First-principles data

r²SCAN+D4 run on Ga2AlN3 in Imm2 finished: mass density = 5.26 g/cm³, decomposition energy ΔEd (compound minus competing phases) = 13 meV/atom
PBEsol run on Sr2Cu2In in Immm finished: bulk modulus K = 43 GPa
r²SCAN run on rhombohedral Pd3S2 in R32 finished: spin polarization of the current (negative for minority spin) = 0.00 %
Boltzmann equation in the hybrid HSE06 run on Al6C3N2 in R-3m finished: coherence (tunnelling) conductivity normalised to total κL at 300 K (HSE06 + BTE) = 1.12 %, κL,max/κL,min at 300 K (HSE06, BTE) = 1.57, lattice thermal conductivity along the least conductive direction at 300 K (BTE, HSE06) = 29.69 W/mK, avg. phonon linewidth/frequency (300 K, BTE, HSE06) = 0.75 %, mean phonon thermal conductivity at 300 K from Boltzmann transport with the HSE06 hybrid functional = 40.89 W/mK, average lattice thermal conductivity at 300 K for a grain size of 20 nm (HSE06) = 12.5 W/mK
r²SCAN run on orthorhombic ZnMg2SeS2 in Cmc21 finished: optical dielectric constant calculated with r2SCAN = 4.44
time-dependent r²SCAN run on cubic Ta4GaTe4Se4 in F-43m finished: TDDFT principal electron energy-loss peak position = 18.9 eV
phonons alone in r²SCAN, at 300 K run on Zr6N in R-3 finished: electron MFP at 300 K from r²SCAN = 2.7 nm
r²SCAN run on tetragonal zircon BiVO4 in I41/amd finished: volume = 14 Å³/atom [measured: volume 14.63 Å³/atom (diffraction)]